In the lab, Cr (Im-3m) shows a shear modulus of 115.4 GPa, a Young's modulus of 280 GPa, a C11 of 350 GPa (single crystal, 293 K) and a C12 of 67.8 GPa (single crystal, 293 K). LDA predicts that bcc Cr (remark: doubtful) has a mean density of states in a window of roughly ±0.2 eV centred on EF of 0.678 states/eV per atom, an average Fermi velocity of 5.659 10⁵ m/s, a GH of 137.1 GPa, a Young's modulus E in the Hill approximation of 359.0 GPa, a c11 of 585.5 GPa and a c12 of 178.1 GPa.
rev-vdW-DF2 gives ZnSnO₂ (P4mm) a c11 of 92.12 GPa, a c12 of 84.82 GPa, a c13 of 7.86 GPa, a c33 of 17.17 GPa and a c44 of -4.79 GPa.
LDA gives Pb₂ZrHfO₆ (P4/mmm) a density of 9.426 g/cm3, a mean nearest-neighbour (NN) spacing of 2.212 Å, an a-axis length of 4.095 Å, a c of 8.193 Å and a ⟨dNN⟩ (Hf site, 6-fold coordination) of 2.043 Å.
PBE+D3(BJ) gives Al2TeSe (R3m) (remark: doubtful) an εs of 9.5.
PBEsol gives Nb₂TiVO₈ (Pmmm) a magnetic moment per atom of 0.16 μB per atom.
Experimentally, unstrained SiC (4H, P63mc) has a band gap of 3.26 eV (below 5 K). PBEsol gives 4H-SiC (P63mc) (-3% uniaxial strain along [0001], other dimensions held) a calculated band gap Eg of 1.93 eV.
r²SCAN gives CdCoC₂O₆ (R3̄) a magnetic moment per atom of 0.30 μB per atom.
PBE predicts that Ga7AlP3As5 (Cm) (+1.6% biaxial strain in the (001) plane, other dimensions held) has a calculated minimum direct band gap of 0.731 eV.
Experiment gives CaF2 (Fm-3m) a band gap of 12.5 eV. HSE06@PBE predicts that CaF2 (Pnma) has a calculated band gap Eg of 9.62 eV.
PET-OMAD-S (machine-learned potential) predicts that VNbCSi (R3m) (remark: without LO-TO splitting) has a highest phonon wavenumber at q = 0 (without LO–TO splitting) of 680 1/cm.
PBEsol predicts that SnC8Si (Cm) (remark: without LO-TO splitting) has a highest phonon wavenumber at q = 0 (without LO–TO splitting) of 1119 1/cm.
PET-OMat-S (machine-learned potential) predicts that SnGe₇Si₂ (R3m) has a GH of 39.91 GPa, a Young's modulus E in the Hill approximation of 97.11 GPa, a c11 of 114.7 GPa, a c12 of 29.60 GPa, a c13 of 24.59 GPa and a c33 of 127.5 GPa.
PBE gives RbAgCuBr4 (P4/nmm) (remark: doubtful: it includes the strain energy of another functional's geometry) a formation energy from the elements of -0.71 eV atom⁻¹.
PBEsol predicts that Ge₂SSe (R3̄m) has a density of 5.254 g/cm3, a mean nearest-neighbour (NN) spacing of 2.706 Å, an a-axis length of 3.857 Å, a c of 18.86 Å and a ⟨dNN⟩ (Ge site, 6-fold coordination) of 2.726 Å.
PBE predicts that TmLa₆VNi₂ (P4/mbm) has a volume per atom of 28.3 Å^3/atom.
PBE gives Pt₂Ni₂GeSi₃ (Pm) (uniaxial [001] strain of +3.6%) a longest Ni–neighbour distance in the first coordination sphere of 2.996 Å and a mean transverse strain ε_trans of -1.094 %.
PBE predicts that ReB₄ (Immm) (under biaxial strain of +0.75% in the (010) plane) has an a-axis length of 3.017 Å, a cell length b of 4.926 Å, a c of 5.725 Å, a density of 8.959 g/cm3, a mean nearest-neighbour (NN) spacing of 1.859 Å and a minimum first-shell coordination distance d_min of Re of 2.194 Å.
In the lab, CdTe (hexagonal, P63mc) shows an optical gap of 1.41 eV (SILAR-grown polycrystalline film, 272 nm thick, grain size about 22 nm). LDA predicts that wurtzite CdTe (P63mc) has a calculated minimum direct band gap of 0.685 eV.
r²SCAN gives CaMgCo₂Al₈ (Cmmm) (under biaxial strain of +1% in the (001) plane) (remark: doubtful: it includes the strain energy of another functional's geometry) a strain-induced change in total energy of 4.655 meV/atom.
rev-vdW-DF2 gives CoPbH3 (Cmcm) a formation energy from the elements of 0.24 eV atom⁻¹.
PBE predicts that TaSbO₅ (Pm) (external pressure of 6 GPa) has a volume per atom of 13.6 Å^3/atom.
MACE-MPA-0 (machine-learned potential) gives InGaO₃ (R3̄) a formation energy from the elements of -1.84 eV atom⁻¹.
Measurements on Pd (Fm-3m) find a shear modulus of 43 GPa (polycrystal, coarse-grained, fully dense), a Young's modulus of 121 GPa (fcc, 293 K, dynamic), a C11 of 224 GPa (single crystal, 298 K) and a C12 of 176 GPa (cubic, single crystal). r²SCAN gives Pd a mean density of states in a window of roughly ±0.2 eV centred on EF of 2.046 states/eV per atom, an average Fermi velocity of 2.922 10⁵ m/s, a GH of 41.51 GPa, a Young's modulus E in the Hill approximation of 115.8 GPa, a c11 of 213.2 GPa and a c12 of 170.1 GPa.
PBEsol predicts that Hg₅S₄Te (I4̄m2) (under biaxial strain of +2% in the (100) plane) has a volume per atom of 27.7 Å^3/atom.